DFT results

| Crystal | Space group | System | Functional | Result | experiment |
|---|---|---|---|---|---|
| RaCd2As2 | P-3m1 | - | PET-MAD-S 1.6 (machine-learned potential) | Voigt–Reuss–Hill shear modulus 14.42 GPa; Young's modulus E in the Hill approximation 39.06 GPa; elastic constant C11 74.27 GPa; elastic constant C12 28.01 GPa; elastic constant C13 31.92 GPa; elastic constant C33 71.37 GPa | - |
| Y2TeSe | R3m | uniaxial [11-20] strain of -0.75% | BEEF-vdW | volume per atom 27 Å³ per atom | - |
| Eu4O4SeS | C2/m | - | GGA-PBEsol | volume per atom 17 Å³ per atom | - |
| Ac2SeSBr2 | P-4m2 | - | GGA-PBEsol | max. Γ phonon freq. (computed cell) 232.8 cm-1; ΔE_mix vs. P4/nmm AcSBr and P4/nmm AcSeBr 11.03 meV atom⁻¹ | - |
| Ba2CuAg | R3m | - | r2SCAN+SOC | electronic density of states near the Fermi level (within about 0.2 eV) 0.685 states/eV per atom; Fermi velocity averaged over the Fermi surface 3.644 10⁵ m/s | - |
| Al2PAs | P-4m2 | -2% (110) biaxial strain | PBEsol+D3 | volume per atom 21 Å³ per atom | - |
| Sn2Pb3Si3 | Cmm2 | - | SG4 | E_f 0.3 eV atom⁻¹ | - |
| Ta5Sn | Cmmm | - | PET-OMAD-S (machine-learned potential) | Voigt–Reuss–Hill shear modulus 63.52 GPa; Young's modulus E in the Hill approximation 170.4 GPa; isotropic Poisson ratio (VRH) 0.341; vL (polycrystal) 4.097 km s⁻¹; vt (polycrystal) 2.013 km s⁻¹; θD^el 256.4 K | - |
| MgBeSbH | P3m1 | - | PET-OMAD-S (machine-learned potential) | E_f -0.1 eV atom⁻¹ | - |
| In2Ga4PAs5 | Pmm2 | - | TM | calculated energy gap 0.5 eV | - |
| Pb2AlTaO6 | Fm-3m | -1% (001) biaxial strain | r²SCAN | calculated direct gap Eg,dir 3.123 eV | - |
| In3AlP4 | R3m | +0.75% [11-20]/[0001] shear strain | DFT-LDA | calculated energy gap 0.9 eV | In3AlP4 (alloy, P63mc): band gap = 2.05 eV (nanostructure, 300 K, cathodoluminescence) |